Formula  Space group  System  lab value  Functional  Result
TiSiC2  R3m  -  -  hybrid DFT (HSE06)  calculated direct band gap 2.216 eV
Zn5S2Se3  Imm2, no. 44  -  ZnS0.4Se0.6 (alloy, F-43m): band gap 2.83 eV (film, optical transmittance)  HSE12s  calculated direct band gap 2.831 eV
CsLiZrBr4Cl2  C2  -  -  hybrid DFT (HSE06)  calculated direct band gap 4.249 eV
CsI2  C2/m, no. 12  +2.25% shear strain between [010] and [100]  -  DFT (LDA)  calculated direct band gap 1.528 eV
Mg2SCl2  R-3m, no. 166  -  -  r2SCANh  calculated direct band gap 5.736 eV
MgSO4  Pmn21, no. 31  -  -  r2SCANh  calculated direct band gap 7.864 eV
SrCa2P2  P-3m1, no. 164  -  -  DD-RSH-CAM  calculated direct band gap 2.959 eV
MgS2O6  R3  -  -  PBEsol+D3(BJ)  calculated direct band gap 5.559 eV
CsRbAuBr  F-43m  on the lattice of CsRbAuI  -  hybrid DFT (HSE06)  calculated direct band gap 3.820 eV
InGa2AlAs4  P3m1  -  -  evGW0@r2SCAN  calculated direct band gap 1.280 eV
sinoite (Si2N2O)  -  -0.8% biaxial strain in the (100) plane  -  DFT-PBEsol  calculated direct band gap 5.012 eV
BaZnO2  Cmcm, no. 63  +2% biaxial strain in the (010) plane  -  hybrid DFT (HSE06)  calculated direct band gap 3.767 eV; strain energy 6.535 meV per atom; avg. in-plane stress (+ = tension) 3.323 GPa
NbFeP  F-43m, no. 216  on the lattice of NbFeAs  -  hybrid DFT (HSE06)  calculated direct band gap 2.129 eV; maximum spin magnetic moment on a single atom 0.000 μB
ZrTi2Ni3Si3  P3m1, no. 156  -  -  LC-ωPBE  calculated direct band gap 5.685 eV
AlB4N5  Imm2, no. 44  +2% biaxial strain in the (001) plane, other dimensions held  -  r2SCAN+D4  calculated direct band gap 3.841 eV
InAlN2  P3m1, no. 156  +1.6% uniaxial strain along [1-100]  Al0.5In0.5N (alloy, wurtzite, P63mc): optical gap 2.56 eV (film, sputtered on sapphire, degenerate n-type 10^20-10^21 cm-3, Burstein-Moss shifted)  DFT (LDA)  calculated direct band gap 0.914 eV
SrZn2O3  Immm, no. 71  -  -  hybrid DFT (HSE06)  calculated direct band gap 3.601 eV
Ga2BSb3  Imm2, no. 44  -  -  HISS  calculated direct band gap 1.206 eV
GeSn2S3Se3  R3, no. 146  -  -  HSE06+D3(BJ)  calculated direct band gap 1.638 eV
Cs2RbMg3H9  R-3m  -3% uniaxial strain along [11-20], other dimensions held  -  DFT (r2SCAN)  calculated direct band gap 4.102 eV
Mg2SiO4  P-3m1  -  Mg2SiO4 (forsterite, Pnma): band gap 8.4 eV (single crystal)  MVS  calculated direct band gap 5.998 eV
K2CaSnS4  P2/m, no. 10  -  -  DFT (r2SCAN)  calculated direct band gap 0.941 eV
CaZnSe2  R-3m, no. 166  -  -  HISS  calculated direct band gap 3.200 eV; hole eff. mass (directional harmonic avg.) 0.410 m0; elastic modulus C11 95.25 GPa; elastic modulus C12 60.82 GPa; elastic modulus C13 39.70 GPa; elastic modulus C33 117.3 GPa
Cs3Li3Bi2  R-3m, no. 166  -  -  DD-r2SCANH  calculated direct band gap 2.038 eV